DFT results

Calculations on NbO2 (P21/c) with r2SCAN yield a field gradient Vzz (Nb) of -6.69 ×10²¹ V/m², a field gradient's asymmetry (Nb) of 0.28, a quadrupole coupling size (Nb) of 51.7 MHz and a highest NQR line (Nb) of 8.57 MHz. Calculations on orthorhombic ZrGeTeSe₃ (No. 36) with HSE06 yield a calculated least direct gap of 0.97 eV, a calculated band gap with spin-orbit coupling of 0.90 eV and a calculated least direct gap with spin-orbit coupling of 0.92 eV. Calculations on monoclinic Ba₃Er₂Cu₂PtO₁₀ (No. 12) with HSE06 (remark: 4f levels left out) yield a calculated least direct gap of 3.51 eV and a calculated band gap with spin-orbit coupling of 3.44 eV. With HSE06, we obtain for monoclinic Ta₃MoS₈ (No. 8) a sizes of the largest moments within atomic spheres (Ta) of 0.37 μB and a sizes of the largest moments within atomic spheres (Mo) of 0.12 μB. With r2SCAN, we obtain for orthorhombic Ti₄CP₂ (No. 55) a permittivity at 633 nm (ε1) of 2.9 and a permittivity at 633 nm (ε2) of 13. Calculations on Mg2TaPt3 (P4/mmm) with r2SCAN yield a nearest neighbours (Mg–Pt) of 2.72 Å and a nearest neighbours (Ta–Pt) of 2.80 Å. With r2SCAN, we obtain for hexagonal Nb₂Mn₁₂P₇ (No. 174) a net moment of 0.00 μB per atom. Calculations on Pd12CuSn3 (P4/mmm) with r2SCAN yield a reflectance (450 nm) of 61 %, a reflectance (550 nm) of 62 %, a reflectance (633 nm) of 64 % and a reflectance (650 nm) of 65 %. With r²SCAN+rVV10, we obtain for trigonal Mn₂PtTe₆ (No. 162) an elastic constant (C11) of 89.2 GPa, an elastic constant (C12) of 28.6 GPa, an elastic constant (C13) of 25.0 GPa, an elastic constant (C33) of 37.9 GPa, an elastic constant (C44) of 14.2 GPa and an elastic constant (C15) of 8.2 GPa. With r2SCAN, we obtain for ZrTiNi2 (P21/m) a bulk modulus of 154 GPa. Calculations on tetragonal Ca₂InSnN (No. 123) with r2SCAN yield a field gradient Vzz (Ca) of -7.91 ×10²¹ V/m², a field gradient's asymmetry (Ca) of 0.06, a quadrupole coupling size (Ca) of 7.80 MHz, a highest NQR line (Ca) of 1.67 MHz, a field gradient Vzz (In) of -9.40 ×10²¹ V/m² and a field gradient's asymmetry (In) of 0.00. Calculations on monoclinic Cu₂(PO₄)(OH) (No. 14) with r2SCAN yield a calculated least direct gap of 1.17 eV. Measurements on Cu2(PO4)(OH) (Pnnm) find a band gap of 3.2 eV (powder). With r2SCAN, we obtain for hexagonal ScCuAl (No. 189) a wavelength (dip in reflectance) of 570 nm and a reflectance (dip in reflectance) of 52 %. Calculations on AgMgVO4 (I-4) with r2SCAN yield a shear modulus of 15.5 GPa, a Young's modulus of 42.8 GPa, a Poisson ratio of 0.38, a density of 3.80 g/cm³, a hydrostatic bulk modulus of 60.4 GPa and a universal anisotropy index of 0.27. With HSE06, we obtain for triclinic C₁₈H₂₂N₄O₄ (No. 2) a calculated band gap of 3.20 eV. Calculations on orthorhombic CsNa₂NpO₅ (No. 71) with r²SCAN shifted to the HSE06 gap+SOC yield a refractive index at 589 nm (along a) of 1.95, a refractive index at 589 nm (along b) of 1.97 and a refractive index at 589 nm (along c) of 1.97. Calculations on monoclinic NaMn(SO₄)₂ (No. 12) with HSE06 yield a sizes of the largest moments within atomic spheres (Mn) of 3.32 μB. With r2SCAN, we obtain for rhombohedral La₂Ni₅Zn₂ (No. 166) a mean Bader basin volume (La) of 20.1 Å³, a mean Bader basin volume (Ni) of 14.1 Å³ and a mean Bader basin volume (Zn) of 14.8 Å³. With r²SCAN+rVV10, we obtain for trigonal CsNaTcCl₆ (No. 163) a distance to the next valence band of its spin of 0.00 eV. Calculations on monoclinic AgNbTe₂ (No. 8) with r²SCAN+rVV10 yield an interband ε2 (3 eV) of 13 and an interband ε2 (5 eV) of 11. Calculations on Ag3AsSe4 (P-43m) with r²SCAN+rVV10 yield a nearest neighbours (As–Se) of 2.38 Å and a nearest neighbours (Ag–Se) of 2.62 Å. With r²SCAN+rVV10, we obtain for tetragonal Ba₂SnAs₂ (No. 127) a plasma frequency of 2.41 eV, a rms Fermi velocity of 3.82 ×10⁵ m/s, a resistivity times mean free path of 36.2 ×10⁻¹⁶ Ω m², a lowest plasma frequency of 2.19 eV, a highest plasma frequency of 2.81 eV and a resistivity times mean free path along best axis of 29.4 ×10⁻¹⁶ Ω m². With r²SCAN+U+rVV10, we obtain for monoclinic KAgCoCl₅ (No. 15) a field gradient Vzz (Co) of -2.66 ×10²¹ V/m², a field gradient's asymmetry (Co) of 0.30, a quadrupole coupling size (Co) of 27.0 MHz and a highest NQR line (Co) of 5.73 MHz. With r2SCAN, we obtain for orthorhombic ZrRu₆Ga₅ (No. 65) an elastic constant (C44) of 116 GPa, an elastic constant (C55) of 102 GPa and an elastic constant (C66) of 83.9 GPa.